Computed values

formula, space group, theory, remark, mean atomic volume [Å3/atom], lab value
beta-AlK3F6, I4/m, r2SCAN, -, 15.0, -
CdI2-type VCl2, P-3m1, SCAN, -, 22.1, -
MgCu2-type Al2Sc, -, BEEF-vdW, -, 18.0, -
cerussite (PbCO3), Pnma, "PET-OMat (a learned potential that was trained on PBE), at its own relaxed structure and not DFT's", -, 14.0, volume = 13.50 Å³/atom (diffraction)
GaBr3 (gallium bromide), P21/c, vdW-DF2, -, 35.2, volume = 32.76 Å³/atom (diffraction)
rhombohedral Bi2Te3, -, PBE, -, 37.7, volume = 33.95 Å³/atom (diffraction)
tetragonal InTlTe2, -, LDA, -, 30.2, volume = 32.28 Å³/atom (diffraction)
CdK3B5O10, P21/c, LAK, -, 13.4, "volume = 13.75 Å³/atom (296 K, diffraction)"
Cs2In2Te6O16, P-1, revPBE, -, 20.8, "volume = 17.95 Å³/atom (298 K, diffraction)"
Bi2CdS4, C2/m, LAK, -, 26.9, -
TiCl4 (titanium chloride), P21/c, vdW-DF3-opt2, -, 28.4, "volume = 29.62 Å³/atom (150 K, diffraction)"
Cs4Ge(P2Se6)2, Pca21, r2SCAN0, -, 34.2, "volume = 32.01 Å³/atom (293 K, diffraction)"
inverse spinel Fe2MgO4, Imma, r2SCAN0, -, 10.3, Fe2MgO4 (P4122): volume = 9.98 Å³/atom (diffraction)
Pd3Pb, Pm-3m, HSE06, -, 16.8, volume = 16.16 Å³/atom (diffraction)
SiI4, Pa-3, RPBE, it relaxed far from the starting structure, 77.3, volume = 42.98 Å³/atom (diffraction)
BaNd2Ti3O10 (barium neodymium titanium oxide), P21/m, RPBE, -, 13.8, volume = 12.99 Å³/atom (diffraction)